crystal & space group & system & experiment & method & calculated direct band gap [eV] \\
\hline
SnO2 & P3121 & - & SnO2 (P42/mnm): band gap = 3.47 eV (298 K) & r²SCAN & 2.360 \\
HfSe2 & - & sheet & - & GGA-PBEsol & 1.395 \\
monoclinic lithium niobate & P2$_{1}$/c & -2.25% strain along the [100] axis, no transverse cell relaxation & unstrained LiNbO3 (R3c): smallest direct gap = 4.12 eV (optical absorption) & HSE & 4.965 \\
orthorhombic InAlPSb & Pmm2 & - & - & GW (G0W0 from PBE) & 0.669 \\
cubic potassium telluride & Fm$\bar{3}$m & pressure: 2 GPa & - & HSE & 3.205 \\
tetragonal SrPbTi$_{2}$O$_{6}$ & P4/mmm & +1% biaxial strain parallel to (001) & - & WC & 1.968 \\
cubic lithium oxide & Fm$\bar{3}$m & +2% biaxial strain parallel to (111) & - & GW (G0W0 from PBE) & 7.618 \\
tetragonal NbNO & I4$_{1}$md & under uniaxial strain of +2% in the [110] direction & NbNO (P21/c): band gap = 2.1 eV (film) & HSE06@PBE & 2.840 \\
trigonal SiGe & P3m1 & pressure: 2 GPa & - & HSE & 1.201 \\
monoclinic GaAlN$_{2}$ & C2/m & - & - & GGA-PBEsol & 2.204 \\
rhombohedral Ge$_{2}$SiN$_{4}$ & R3m & +4.5% biaxial strain parallel to (11$\bar{2}$0) & - & PBE+D3(BJ) & 1.427 \\
trigonal GaAl$_{3}$B$_{2}$N$_{6}$ & P3m1 & pressure: 4 GPa & - & GGA-PBE & 3.706 \\
gallium phosphide & - & - & smallest direct gap = 2.74 eV (gap at the Γ point) & PBE0 & 3.089 \\
1T-SnSe2 & P-3m1 & - & smallest direct gap = 1.62 eV (CdI2 type (C6), direct transition, optical absorption) & r2SCAN+rVV10 & 1.450 \\
cubic HfPtSi & F$\bar{4}$3m & under uniaxial strain of +3% in the [001] direction & - & LAK & 2.430 \\
CsPbSnBr5 & Fmmm & on the lattice of CsPbSnCl5 & - & r²SCAN & 3.045 \\
trigonal Zn$_{2}$SeTe & P3m1 & -0.75% biaxial strain parallel to (11$\bar{2}$0) & unstrained ZnSe0.5Te0.5 (alloy, F-43m): band gap = 2.12 eV & HSE06@PBE & 1.212 \\
rhombohedral MgScAlO$_{4}$ & R3m & under uniaxial strain of +0.8% in the [11$\bar{2}$0] direction & - & GGA-PBEsol & 4.268 \\
hexagonal GeSnO$_{4}$ & P6$_{3}$mc & - & - & HSEsol & 4.011 \\
monoclinic In$_{2}$SiGeO$_{7}$ & Cm & under uniaxial strain of +0.8% in the [001] direction & - & GGA-PBE & 2.477 \\
Pb2TiSnO6 & Pmm2 & -0.75% biaxial strain in the (100) plane & - & revPBE & 1.824 \\
orthorhombic Ba$_{3}$Ti$_{2}$SnO$_{9}$ & Cmmm & - & - & HSEsol & 3.759 \\
tetragonal ScInN$_{2}$ & P4/mmm & - & - & GW (G0W0 from PBE) & 1.106 \\
Ba2HfPbO6 & P4/mmm & - & - & GGA-PBE & 0.888 \\